First-principles data

tetragonal HfMn2Ni9 (I4/mmm) (I4/mmm ordering, 67% unlike pairs) was studied in r2SCAN+rVV10, where its net magnetic moment μ equals 0.92 Bohr magnetons per atom. trigonal NbMoCo (P3m1) was studied in mBEEF, where its net magnetic moment μ equals 0.49 Bohr magnetons per atom. cubic BaSrZrMnO6 (F-43m) (magnetic moments in a 120° spiral) was studied in r2SCAN meta-GGA, where its net magnetic moment μ equals 0.00 Bohr magnetons per atom. Within HLE17, tetragonal TiFeCoSi (P4222) (remark: doubtful) is found to have a net magnetic moment μ of 0.26 Bohr magnetons per atom. Experiment gives TiFeCoSi (F-43m) a saturation moment per atom of 0.3108 μB (magnetometry). VNiBi (P63/mmc) was studied in HISS (remark: not the ground state), where its net magnetic moment μ equals 1.01 Bohr magnetons per atom. Within TM, orthorhombic ZrFe5B2 (Immm) (ferromagnetic configuration) is found to have a net magnetic moment μ of 1.22 Bohr magnetons per atom. Within HSE03, rhombohedral CoCrF6 (R-3) is found to have a net magnetic moment μ of 0.12 Bohr magnetons per atom. Within TM, PbRhF6 (R-3m) (on the lattice of BaRhF6) is found to have a net magnetic moment μ of 0.12 Bohr magnetons per atom. Within DFT (PBEsol), tetragonal MnFeCoPt (I-4m2) (lattice parameters set to MnFeCoNi values) is found to have a net magnetic moment μ of 0.51 Bohr magnetons per atom. orthorhombic ZrCoNiCu (Pmmm) (lattice parameters set to TiCoNiCu values) was studied in PBEsol+SOC, where its net magnetic moment μ equals 0.00 Bohr magnetons per atom. Within DFT-LDA, hexagonal Mn4GaC2As (P-6m2) (4.5 GPa) is found to have a net magnetic moment μ of 0.57 Bohr magnetons per atom. hexagonal Ti3Co3Ge2Si (P-62m) was studied in AM05, where its net magnetic moment μ equals 0.00 Bohr magnetons per atom. hexagonal CmCl3 (P63/m) (+3.6% [11-20]/[1-100] shear strain) was studied in HSE06 hybrid DFT, where its net magnetic moment μ equals 1.75 Bohr magnetons per atom. monoclinic SrMnCl4 (P2/m) (lattice parameters set to CaMnCl4 values) was studied in r2SCAN meta-GGA, where its net magnetic moment μ equals 0.83 Bohr magnetons per atom. Within rMS-RPBEl, Sc2Mn2CSi2 (C2/m) (spins ferromagnetic) is found to have a net magnetic moment μ of 0.34 Bohr magnetons per atom. Within HSE06 hybrid DFT, trigonal Mn2Rh3Ge (P-3m1) (6 GPa) is found to have a net magnetic moment μ of 1.57 Bohr magnetons per atom.